First-principles data

compound & space group & case & functional & remark & result & experimental value \\
\hline
LiAlC & P6$_{3}$/mmc, no. 194 & - & HSE06 & - & theoretical minimum direct energy gap 2.894 eV & - \\
hexagonal close-packed Y & - & [11$\bar{2}$0] axis strained uniaxially by +1.5% & PBEsol & - & DOS within ~0.2 eV of E$_{F}$ 1.925 states/eV per atom; avg. Fermi velocity v$_{F}$ 2.639 10⁵ m/s; strain energy E$_{s}$ 1.197 meV atom⁻¹; tension-positive uniaxial stress 0.930 GPa & - \\
Hg$_{3}$ZnCdSeTe$_{4}$ & Cm, no. 8 & (010) biaxial strain, ε = +2.4% & PBE & - & strain energy E$_{s}$ 7.625 meV atom⁻¹; average of the two in-plane principal stresses (tension taken as positive) 1.520 GPa & - \\
Li2TaNbO6 & R-3 & - & r2SCAN & - & Debye characteristic temperature from elastic data 631.0 K & - \\
Hf$_{3}$WC$_{4}$ & R$\bar{3}$m, no. 166 & - & SevenNet-0 (machine-learned potential) & without LO-TO splitting & highest-frequency Γ mode without LO–TO splitting 656 cm^-1 & - \\
Ag$_{5}$In$_{4}$Sn & Cm, no. 8 & (010) biaxial strain, ε = -1% & PET-MAD-S 1.6 (machine-learned potential) & - & V/N 21 Å^3/atom & - \\
Ge$_{3}$Sn & P$\bar{4}$m2, no. 115 & - & r2SCAN & - & theoretical density 5.420 g cm⁻³; mean distance to the closest neighbouring atom 2.530 Å; lattice parameter a 4.171 Å; lattice parameter c 5.928 Å; average nearest-neighbor distance at the 4-coordinate Sn site 2.620 Å & - \\
Mg$_{2}$PtPb & P6$_{3}$/mmc, no. 194 & at a pressure of 0.5 GPa & WC & - & V/N 21 Å^3/atom & - \\
Mg$_{6}$ZnO$_{7}$ & R$\bar{3}$m, no. 166 & under biaxial strain of +1% in the (11$\bar{2}$0) plane, other dimensions fixed & PBE & - & hole conductivity effective mass (directional harmonic mean) 1.633 m_0; strain energy E$_{s}$ 2.073 meV atom⁻¹; average of the two in-plane principal stresses (tension taken as positive) 3.713 GPa & - \\
Pt$_{4}$Ge$_{3}$Si$_{3}$ & P$\bar{6}$m2, no. 187 & [11$\bar{2}$0] axis strained uniaxially by +2% & PET-OMAD-S (machine-learned potential) & - & V/N 17 Å^3/atom & - \\
HfGeSi$_{2}$O$_{8}$ & I$\bar{4}$m2, no. 119 & - & LDA & - & hole conductivity effective mass (directional harmonic mean) 2.004 m_0 & - \\
TaNbNi$_{2}$Al$_{4}$ & Cm, no. 8 & (001) biaxial strain, ε = +2.25% & PET-OMat-S (machine-learned potential) & - & V/N 15 Å^3/atom & - \\
Cu$_{2}$AlGaO$_{4}$ & P$\bar{3}$m1, no. 164 & under biaxial strain of -3% in the (0001) plane, other dimensions fixed & MACE-MPA-0 (machine-learned potential) & - & strain energy E$_{s}$ 20.47 meV atom⁻¹; average of the two in-plane principal stresses (tension taken as positive) -11.02 GPa & - \\
InGaN$_{2}$ & P3m1, no. 156 & (0001) biaxial strain, ε = +1.5% & GFN1-xTB (tight binding) & - & strain energy E$_{s}$ 3.095 meV atom⁻¹; average of the two in-plane principal stresses (tension taken as positive) 2.277 GPa & - \\
Cd$_{4}$SeTe$_{3}$ & P3m1, no. 156 & - & HSE06+D3(BJ) & - & theoretical minimum direct energy gap 1.256 eV & - \\
MgSn$_{4}$S$_{3}$Se$_{2}$ & Cm, no. 8 & - & PBE & - & theoretical density 4.948 g cm⁻³; mean distance to the closest neighbouring atom 2.742 Å; lattice parameter a 13.74 Å; b-axis lattice constant 4.116 Å; lattice parameter c 10.30 Å; conventional unit cell angle β 119.8 deg & - \\
Pb$_{2}$SiSe$_{4}$ & P2$_{1}$/c, no. 14 & (001) biaxial strain, ε = +1.5% & r2SCAN & - & electron band mass 0.43 m_0 & - \\
Sn3CGe2 & Cm & - & PBEsol & - & theoretical density 5.951 g cm⁻³; mean distance to the closest neighbouring atom 2.380 Å; lattice parameter a 13.56 Å; b-axis lattice constant 4.033 Å; lattice parameter c 11.60 Å; conventional unit cell angle β 115.4 deg & - \\
YNb & Pm$\bar{3}$m, no. 221 & - & PBEsol & - & formation energy per atom 0.6 eV atom⁻¹ & - \\
Ga$_{2}$AlP$_{3}$ & C222, no. 21 & (010) biaxial strain, ε = +1.5% & PBE & doubtful & electron band mass 0.35 m_0 & - \\
Dy$_{2}$O$_{2}$Te & I4/mmm, no. 139 & (001) biaxial strain, ε = +0.75% & PBE & - & lattice parameter a 3.981 Å; lattice parameter c 12.62 Å; theoretical density 8.043 g cm⁻³; mean distance to the closest neighbouring atom 2.510 Å; min. O–1NN distance 2.262 Å; largest O–ligand distance in the first coordination shell 2.262 Å & unstrained Dy2O2Te (I4/mmm): a = 3.923, c = 12.403 Å (diffraction) \\
InAl$_{7}$N$_{8}$ & P3m1, no. 156 & (10$\bar{1}$0) biaxial strain, ε = +1% & MACE-MPA-0+D3(BJ) (machine-learned potential) & - & V/N 11 Å^3/atom & - \\
NiCu & R$\bar{3}$m, no. 166 & in the unit cell of TiCu & PBEsol & doubtful: the average over energy may be far from the value at the Fermi level itself, and can even change the other way & DOS within ~0.2 eV of E$_{F}$ 1.352 states/eV per atom & - \\
SnGe & P6$_{3}$mc, no. 186 & [0001] axis strained uniaxially by +1.2% & GFN1-xTB (tight binding) & - & strain energy E$_{s}$ 1.238 meV atom⁻¹; tension-positive uniaxial stress 1.042 GPa & - \\